Calculated properties

HSE06+D3 run on SeTe2 (P1), -0.5% isotropic strain within the (001) plane finished: computed band-gap energy = 1.1 eV
HLE16 run on Mg2GeO4 (Imma), on the lattice of Mg2ZrO4 finished: computed band-gap energy = 3.2 eV; vs observed: Mg2GeO4 (spinel, Fd-3m): optical gap 5.1 eV (film, spectroscopic ellipsometry)
GGA-PBEsol run on Mg2CdHgZnTe5 (Cm) finished: computed band-gap energy = 1.0 eV
GGA-PBEsol run on WAs2 (C2/m), uniaxial strain ∥ [010]: +3% finished: computed band-gap energy = 0.0 eV
HSE06 run on GaSnIO6 (P312) finished: computed band-gap energy = 2.0 eV
v2-sregTM run on GaAl2P3 (I-4m2), under 2 GPa finished: computed band-gap energy = 1.6 eV
HSE06 run on Mg2ZnCdTe4 (Pm), +1.2% isotropic strain within the (001) plane finished: computed band-gap energy = 2.3 eV
HSE06 run on LaRu2GeP (I4mm), +1% isotropic strain within the (001) plane finished: computed band-gap energy = 0.0 eV
GGA-PBEsol run on chalcopyrite CuGaTe2, +1.5% axial strain along [001] at fixed cross-section finished: computed band-gap energy = 0.3 eV; vs observed: CuGaTe2 (I-42d): band gap 1.24 eV (300 K, p-type)
GGA-PBEsol run on SiC (Imm2) finished: computed band-gap energy = 0.1 eV; vs observed: SiC (8-layer polytype, P63mc): band gap 2.8 eV (optical)
HSE06 run on 2H-CuAlO2, -1.2% isotropic strain within the (11-20) plane finished: computed band-gap energy = 3.7 eV
HSE06 run on trigonal silver fulminate (AgNCO), under 4 GPa finished: computed band-gap energy = 4.4 eV
GGA-PBEsol run on KNaC2N2 (Pmc21) finished: computed band-gap energy = 5.6 eV
HSE06 run on ordered MoSn1.5Si0.5 (Fmm2) finished: computed band-gap energy = 0.0 eV
GGA-PBEsol run on Pb3Sn2Se4Te (R3m) (remark: doubtful: the gap is so narrow that the bands may be crossed or inverted) finished: computed band-gap energy = 0.0 eV
SCAN run on BaTiN2 (P4/nmm) finished: computed band-gap energy = 1.0 eV
LDA run on Y2GaC (R-3m) finished: computed band-gap energy = 0.0 eV
MS-B86bl run on TaRu2Al3 (P4mm) finished: computed band-gap energy = 0.0 eV
HSE06 run on MnCoNiIn (F-43m) finished: computed band-gap energy = 0.0 eV
GGA-PBEsol run on Fr2CsAuF6 (Fm-3m) finished: computed band-gap energy = 0.0 eV
HSE06 run on Cu2MgSiTe4 (I-42m) finished: computed band-gap energy = 1.6 eV
mBJ run on CuAgIn2S4 (I-4) finished: computed band-gap energy = 0.9 eV
M08-SO run on YSF (Pnma), -2% biaxial strain in the (001) plane finished: computed band-gap energy = 6.3 eV
HISS run on Hf4PtAg (P4/mmm) finished: computed band-gap energy = 0.0 eV
HSE06 run on MnCo (Pm-3m), +3.6% isotropic strain within the (110) plane finished: computed band-gap energy = 0.0 eV
HSE06 run on TaCuNi (P63/mmc) finished: computed band-gap energy = 0.0 eV
DD-RSH-CAM run on Ba2MgB2O6 (R-3m) finished: computed band-gap energy = 8.6 eV
evGW@r2SCAN run on Al4As3Bi (P-43m), in the Ga4As3Bi lattice finished: computed band-gap energy = 1.3 eV
HSE06 run on B2PSb (R3m), uniaxial strain ∥ [11-20]: -1% finished: computed band-gap energy = 0.8 eV
HSE06 run on Zr2CuAl (I4/mmm) finished: computed band-gap energy = 0.0 eV
LAK run on MgHfPtZn (F-43m), under 10 GPa finished: computed band-gap energy = 0.0 eV
DD-RSH-CAM run on Li6NBr3 (P-3m1), in the Li6NCl3 lattice finished: computed band-gap energy = 4.0 eV